Calculated properties

Q: What does DFT-LDA give for VMoSe2Te2 (space group P-6m2, No. 187)?
A: The cell volume per atom is 21.7 Å³/atom.

Task: estimate the GLLB-SC result for HfZr2GeO8 (space group Imm2, No. 44).
Answer: electron band mass 0.70 mₑ

Q: What does GGA-PBE give for magnesium cobalt germanide (MgCo6Ge6) (space group P6/mmm, No. 191) (+1% equibiaxial strain in (10-10))?
A: The lattice parameter c is 7.791 angstrom, the volumetric mass density is 7.771 g/cm³, the ⟨d_NN⟩ is 2.464 angstrom, the shortest Co–neighbor distance in the first coordination shell is 2.429 angstrom, the first-shell Co bond distance (max.) is 2.647 angstrom and the relative change in the (10-10) interplanar spacing is -0.613 %.
Experimentally, unstrained MgCo6Ge6 (P6/mmm) has a = 5.071, c = 7.745 Å (diffraction).

Task: estimate the GW (G0W0@PBE) result for SnGeO4 (space group Cmmm, No. 65) (+3% [001] uniaxial strain).
Answer: calculated minimum direct band gap 2.259 eV

Q: What does GGA-PBEsol give for WMoSe2Te2 (space group P-6m2, No. 187) (remark: doubtful: it includes the strain energy of another functional's geometry)?
A: The formation energy per atom is -0.38 eV atom⁻¹.

Task: estimate the GGA-PBEsol result for Pb2SbVO6 (space group Amm2) (remark: doubtful: the run may have ended in a false, metastable or unconverged electronic or spin state).
Answer: volumetric mass density 8.825 g/cm³, ⟨d_NN⟩ 2.071 angstrom, unit-cell edge length a 8.066 angstrom, b 5.622 angstrom, lattice parameter c 5.668 angstrom and V-site bond length averaged over the 4 nearest neighbours 1.965 angstrom

Q: What does r²SCAN give for a sheet of Sb4Se3Te3 (remark: doubtful)?
A: The electron affinity χ is 4.22 eV.

Q: What does SevenNet-l3i5 (machine-learned potential) give for Ti4CoNiCu2 (space group P4mm) (+3.6% biaxial strain in the (110) plane, other dimensions held)?
A: The strain-induced change in total energy is 45.10 meV/atom and the mean in-plane stress σ_∥ (positive = tensile) is 12.71 GPa.

Q: What does GGA-PBEsol give for CrNiSe2 (space group P-3m1) (at 2.5 GPa)?
A: The calculated energy gap is 0.00 eV.

Task: estimate the r²SCAN result for Li2AuBi intermetallic (space group F-43m, No. 216).
Answer: cell volume per atom 19.2 Å³/atom
In experiments on Li2AuBi (F-43m), the volume is 18.38 Å³/atom (diffraction).

Q: What does HSE06@PBE give for hafnium zirconium oxide (HfZrO4) (space group Pc, No. 7)?
A: The calculated minimum direct band gap is 6.247 eV.

Task: estimate the GGA-PBE result for Pb2SnZr3O9 (space group P4/mmm) (remark: doubtful).
Answer: electron band mass 0.27 mₑ

Task: estimate the GGA-PBEsol result for Ni3Fe intermetallic (space group I4/mmm, No. 139).
Answer: density of states N(E) averaged over approximately E_F ± 0.2 eV 0.989 states/eV per atom, average Fermi velocity 2.420 10⁵ m/s, degree of spin polarisation around E_F -67.18 % and maximum site-projected spin moment 2.741 μ_B
In the lab, Ni3Fe (Cu3Au type, Pm-3m) shows an ordered moment of 2.97 μB (for Fe, ordered, neutron diffraction).

Task: estimate the PBE+D3(BJ) result for rhombohedral MoS2 (+1% [0001] uniaxial strain).
Answer: unit-cell edge length a 3.150 angstrom, lattice parameter c 18.14 angstrom, volumetric mass density 5.114 g/cm³, ⟨d_NN⟩ 2.399 angstrom, shortest S–neighbor distance in the first coordination shell 2.399 angstrom and first-shell S bond distance (max.) 2.400 angstrom
Experimentally, unstrained MoS2 (3R, R3m) has a = 3.164, c = 18.364 Å (natural 2H+3R mixed-polytype sample, X-ray diffraction) and a density of 5.0098 g/cm³ (single crystal).

Task: estimate the MACE-MPA-0 (machine-learned potential) result for CoNi2Cu3 intermetallic (space group Pmmm, No. 47).
Answer: cell volume per atom 11.4 Å³/atom

Task: estimate the vdW-DF result for cadmium zinc oxide (CdZn4O5) (space group Cm, No. 8) (+1.6% (001) biaxial strain, out-of-plane dimension fixed).
Answer: calculated minimum direct band gap 0.696 eV

Task: estimate the PBE+D3 result for Al2PAs (space group R3m, No. 160).
Answer: lowest zone-center optical phonon frequency (negative if imaginary) 90.05 cm^-1

Q: What does GGA-PBEsol give for Y2Pd2Pb intermetallic (space group P4/mbm, No. 127) (under uniaxial strain of +1% in the [001] direction, other dimensions fixed)?
A: The uniaxial stress (tension positive) is 1.230 GPa.

Q: What does GGA-PBE give for ZrTi3Si3Ge (space group Pm)?
A: The cell volume per atom is 16.1 Å³/atom.

Task: estimate the GGA-PBEsol result for scandium indium nitride (Sc3In2N5) (space group I4/mmm, No. 139) (+1.5% (110) biaxial strain, out-of-plane dimension fixed).
Answer: ⟨d_NN⟩ 2.246 angstrom, shortest N–neighbor distance in the first coordination shell 2.209 angstrom and first-shell N bond distance (max.) 2.396 angstrom

Task: estimate the GGA-PBEsol result for niobium vanadium silicide (NbV4Si3) (space group I4/mcm, No. 140) (+1.2% equibiaxial strain in (001)).
Answer: density of states N(E) averaged over approximately E_F ± 0.4 eV 0.760 states/eV per atom, strain-induced change in total energy 5.335 meV/atom and mean in-plane stress σ_∥ (positive = tensile) 5.270 GPa

Q: What does rev-vdW-DF2 give for cadmium tin oxide (CdSnO2) (space group P4mm, No. 99)?
A: The calculated minimum direct band gap is 1.129 eV.

Q: What does GGA-PBEsol give for PdHg2Zn (space group Pmm2) (+1.5% biaxial strain in the (001) plane)?
A: The cell volume per atom is 17.5 Å³/atom.

Task: estimate the GGA-PBE result for Mo4Re (space group C2/m) (+1% biaxial strain in the (001) plane).
Answer: density of states N(E) averaged over approximately E_F ± 0.2 eV 0.830 states/eV per atom